Within r2SCAN, Ba2RuPbO6 (space group P4/mmm) (remark: doubtful) is found to have a density of states within about 0.2 eV of the Fermi level of 0.127 states/eV per atom, a spin polarisation near the Fermi level of -14.45 % and a largest spin moment on one atom of 1.593 μB.

Within RPBE, ordered AlP0.5As0.5 (space group R3m) is found to have a hole mass (harmonic mean over directions) of 0.279 m_e, a shear modulus (Hill average) of 42.88 GPa, a Young's modulus (Hill average) of 107.0 GPa, an elastic constant C11 of 135.4 GPa and an elastic constant C12 of 42.59 GPa.

Within rev-vdW-DF2, 3R-WS2 (space group R3m) is found to have a calculated band gap of 0.99 eV. Measurements on WS2 (R3m) find an optical gap of 2.07 eV (3R).

cubic SrTiO3 (at p = 7.5 GPa) was studied in WC, where its mean electron mass equals 0.54 m_e. In the lab, SrTiO3 (Pm-3m) shows an electron mass of 1.5 mₑ (a cyclotron mass, at a low temperature, by quantum oscillations, on electron-doped single crystals).

Within PBE+D3, Sn3C2Ge (space group Cm) is found to have an energy of formation of 0.81 eV/atom.

GaN (under biaxial strain of +3% in the (11-20) plane) was studied in GFN1-xTB (tight binding), where its volume equals 13.5 Å³/atom. In the lab, unstrained GaN (P63mc) shows a volume of 11.52 Å³/atom (diffraction).

ordered Ge0.5Sn2.5N4 (space group Pm) was studied in PBE, where its elastic Debye temperature equals 322.8 K.

Pb6W2O10Br3Cl (space group Amm2) (+2% uniaxial strain along [001], other dimensions held) was studied in PBE, where its hole mass (harmonic mean over directions) equals 0.979 m_e, its energy relative to the unstrained cell equals 0.687 meV/atom and its uniaxial stress, positive in tension equals 0.764 GPa.

CdSnO3 (space group R32) was studied in r2SCAN, where its volume equals 13.0 Å³/atom.

portlandite CaH2O2 (under biaxial strain of -1.5% in the (0001) plane) was studied in PET-OMat-S+D3(BJ) (machine-learned potential), where its volume equals 10.3 Å³/atom. When unstrained CaH2O2 (P-3m1) is measured, the volume is 10.84 Å³/atom (83 K, diffraction).

Within PW91, Li2BiNbO6 (space group R-3) (under biaxial strain of +1% in the (0001) plane) is found to have a hole mass (harmonic mean over directions) of 2.160 m_e, an energy relative to the unstrained cell of 1.181 meV/atom and a mean in-plane stress, positive in tension of 1.846 GPa.

Within r2SCAN, Fe4Se3F5 (space group Cmcm) (remark: not the ground state) is found to have a net moment of 1.31 μB/atom.

Al2O3 (space group R3m) (under uniaxial strain of +2.4% in the [0001] direction) was studied in PBE, where its mean transverse strain equals -0.346 %.

ordered Hf0.5Zr0.5S2 (space group P2/m) was studied in GW (G0W0 from PBE), where its calculated band gap equals 1.53 eV.

AuSe3 (space group P4/mmm) was studied in PBE+D3(BJ), where its calculated band gap equals 0.00 eV.

Within PBEsol, WMo2 (space group P-3m1) (under biaxial strain of +2.4% in the (0001) plane) is found to have a lowest optical phonon at the zone centre (negative if imaginary) of 163.0 cm⁻¹.